Calculated properties

At the r2SCAN+rVV10 level, Dy6MgSc2HfS14 [#6] (remark: 4f levels left out) shows a calculated band gap of 0.00 eV.

At the HSE06 level, PbLa3TbSi3O13 [#173] (remark: 4f levels left out) shows a calculated band gap of 5.94 eV.

According to evGW0, Mg2Ga2SeS4 [#164] has a calculated band gap of 2.21 eV.

At the r2SCAN+rVV10 level, Cs2ScRe(CN)6 [#225] shows a calculated band gap of 2.18 eV.

At the r2SCAN+rVV10 level, TlTaSe3 [#62] shows a calculated band gap of 0.36 eV.

According to an optimally tuned hybrid, beryllium oxide [#136] has a calculated band gap of 10.98 eV. When BeO (wurtzite, P63mc) is measured, the band gap is 10.6 eV.

At the HSE06 level, MgBe2N2 [#164] shows a calculated band gap of 5.42 eV.

According to r2SCAN, ZrNH [#216] has a calculated band gap of 2.10 eV.